1. Cu₂GaAsSe₄ [#121]: DFT (LDA) lowest optical phonon at the zone centre (negative if imaginary) 44.66 cm⁻¹
2. MgZn₂O₃ [#156]: rSCAN theoretical smallest direct gap 1.785 eV; vs expt.: MgZn2O3 (alloy, P63mc): band gap 3.99 eV (film, optical transmission)
3. Ca₂SnF₈ [#12]: HSE06+BSE binding energy of the lowest direct exciton 1.832 eV, energy of the lowest bright exciton 5.545 eV, refractive index at 589 nm with excitons 1.544
4. CuAl₂ [#63]: BEEF-vdW density of states within about 0.2 eV of the Fermi level 0.341 states/eV per atom
5. LaPd₂GeSi [#107], lattice fixed to that of LaCu₂GeSi: DFT-PBEsol lowest optical phonon at the zone centre (negative if imaginary) 110.7 cm⁻¹
6. CaZr₂TeO₈ [#65]: SevenNet-l3i5+D3(BJ) (machine-learned potential) bulk modulus 169 GPa
7. ordered IrIn₀.₅Ga₀.₅ [#123]: DFT (LDA) (remark: doubtful) mean Fermi velocity 8.117 10⁵ m/s
8. Ca₂SnTe₃ [#71]: PET-OMAD-S (machine-learned potential) formation energy -1.2 eV per atom
9. SrLaAuSTe₂ [#63], (001) biaxial strain, ε = -1.6%: DFT-PBEsol (remark: doubtful) mean electronic relative permittivity 10.56, long-wavelength refractive index (mean over directions) 3.249
10. PtS2Cl2 [C2/m]: mBJ theoretical band gap 1.2 eV
11. SrPbO3 [C2/m]: DFT (r2SCAN) volume 16 Å³ per atom; vs expt.: SrPbO3 (Pnma): volume 14.54 Å³/atom (diffraction)
12. Co4As2P2SeS3 [P1]: hybrid DFT (HSE06) highest zone-centre vibration of the computed cell 468.1 cm⁻¹, energy of mixing from Co4P4SeS3 and Co4As4SeS3 in the R3 structure 3.950 meV/atom
13. LaY₂Cd [#123]: DFT-PBEsol formation energy -0.2 eV per atom
14. Cs2Rb6TeSe3 [Fmm2]: DFT-PBEsol volume 45 Å³ per atom
15. Ta₃Mn [#65]: HSE03 density of states within about 0.2 eV of the Fermi level 0.626 states/eV per atom, mean Fermi velocity 5.823 10⁵ m/s
16. BeMg₃Te₄ [#8]: AM05 hole mass (harmonic mean over directions) 0.406 m_e